DFT-HSE06 run on CaCdNb4O12 (No. 12), -0.5% axial strain in the [010] direction finished: theoretical energy gap = 4.9 eV
DFT-HSE06 run on AgNbO3 (silver metaniobate) (No. 12) finished: theoretical minimum direct band gap = 3.605 eV, optical transition energy (median) = 8.280 eV; vs experiment: AgNbO3 (Pbcm): optical gap 2.8 eV (roughly, at an unstated temperature, by optical absorption, on a polycrystal)
vdW-DF2 run on SSe2Y2 (No. 160) finished: formation energy from the elements = -2.0 eV per atom
PET-OMat-S (machine-learned potential) run on Ga2Mo3 (No. 127) (remark: without LO-TO splitting) finished: top zone-centre optical mode = 313 1/cm
SevenNet-0 (machine-learned potential) run on NaRuO3 (P21/m) finished: formation energy from the elements = -1.2 eV per atom
DFT (LDA) run on HfIr (No. 123), in the NbIr lattice finished: K0 = 324 GPa
DFT-PBEsol run on FeV2W (No. 225) finished: N(E) within ~0.2 eV of EF = 0.610 states/eV per atom, shear modulus (VRH average) = 120.1 GPa, Young's modulus (Voigt–Reuss–Hill average) = 311.6 GPa, single-crystal elastic constant C11 = 470.7 GPa, single-crystal elastic constant C12 = 149.1 GPa, single-crystal elastic constant C44 = 98.61 GPa
PBE0-1/3 run on CdTe (R3m) finished: theoretical energy gap = 2.7 eV; vs experiment: CdTe (F-43m): band gap 1.4 eV (p-type electrode)
MACE-MPA-0 (machine-learned potential) run on Al2CoIr2MoTi2 (No. 115) finished: volume = 14 Å³ per atom
SevenNet-l3i5 (machine-learned potential) run on VPt2Al4 (R-3m), +3% uniaxial strain along [1-100] (remark: not the ground state) finished: volume = 16 Å³ per atom
BEEF-vdW run on As2C2F12N2Te4 (No. 14), under 8 GPa pressure finished: volume = 15 Å³ per atom
MN15 run on NiCl2 (nickelous chloride) (No. 14) finished: theoretical minimum direct band gap = 5.054 eV; vs experiment: NiCl2 (R-3m): band gap 4.7 eV (single crystal, 100 K, photoconductivity)